Computed values

| Formula | Space group | Method | Largest atomic moment [μB] | Magnetisation [T] | Lead of parallel spins over the best other order [meV per magnetic atom] | experimental value |
|---|---|---|---|---|---|---|
| MnO₂ | Fd-3m, No. 227 | r2SCAN | 2.50 | 0.00 | -7.7 | MnO2 (P42/mnm): ordered moment = 2.34 μB (for Mn) |